At the rVV10 level, Kr [Fm-3m] shows a volume of 42 Å³ per atom.
According to r2SCAN+D3(BJ), HfS3 [P21/m] (+3% uniaxial strain along [100]) has a volume of 21 Å³ per atom.
At the PET-OMat-S (machine-learned potential) level, Nb8Re intermetallic [I4/mmm] shows a volume of 18 Å³ per atom.
According to MACE-MPA-0 (machine-learned potential), Ti4C3O [Cmmm] has a volume of 10 Å³ per atom.
According to r2SCAN, tantalum monosulfide (TaS) [P63/mmc] has a volume of 15 Å³ per atom.
At the PET-OMat-S (machine-learned potential) level, Cr2Hf2C3 [C2/m] shows a volume of 12 Å³ per atom.
At the PBEsol level, beta-magnesium molybdate shows a volume of 13 Å³ per atom. When MgMoO4 (C2/m) is measured, the volume is 13.23 Å³/atom (293 K, diffraction).
According to SevenNet-0 (machine-learned potential), the samarium gold germanide SmAuGe [Cmc21] (biaxially strained by -1% in the (0001) plane) has a volume of 22 Å³ per atom.
According to PET-OMat-S (machine-learned potential), V2Mn4GeSi [P4/mmm] has a volume of 12 Å³ per atom.
According to MACE-MPA-0 (machine-learned potential), In3GaAs2Sb2 [P3m1] has a volume of 32 Å³ per atom.
At the SG4 level, Y3Au2Ag3 intermetallic [P-62m] shows a volume of 22 Å³ per atom.
According to GAM, Ta [Im-3m] (+1% biaxial strain in the (111) plane) has a volume of 19 Å³ per atom. As measured, unstrained Ta (Im-3m) has a volume of 18.01 Å³/atom (diffraction).